First-principles data

Task: estimate the WC result for rhombohedral Sn$_2$Mg$_2$S$_3$Se (R-3m).
Answer: electronic DOS in a window of about ±0.2 eV centered on the Fermi energy 0.050 states/eV per atom

Task: estimate the DFT-r2SCAN result for NbSTe (F-43m).
Answer: mean atomic volume 25 Å³/atom

Q: What does DFT-HSE06 give for trigonal Lu$_2$AsTe (P-3m1)?
A: The calculated band-gap energy is 0.0 eV.

Q: What does DFT-PBEsol give for Hf3Zr3N2 (R32) (at 9 GPa)?
A: The electronic DOS in a window of about ±0.2 eV centered on the Fermi energy is 0.741 states/eV per atom.

Q: What does MACE-MPA-0 (machine-learned potential) give for Ti3PtAu2 (P4/mmm) (remark: without LO-TO splitting)?
A: The maximum zone-center phonon frequency (no LO-TO splitting) is 197 1/cm.

Q: What does DFT-r2SCAN give for rhombohedral AlYB$_2$O$_6$ (R-3)?
A: The mean atomic volume is 10 Å³/atom.

Q: What does PET-OMat-S+D3(BJ) (machine-learned potential) give for monoclinic SbAlI$_6$ (C2/m)?
A: The E$_{form}$ is -0.8 eV/atom.

Q: What does DFT-r2SCAN give for tetragonal FeLaGe$_3$ (I4mm)?
A: The lattice parameter a is 4.337 angstrom, the unit-cell parameter c is 9.957 angstrom, the crystal density is 7.318 g/cm^3 and the average nearest-neighbor distance is 2.467 angstrom.
Experiment gives it a = 4.368, c = 9.985 Å (powder X-ray diffraction).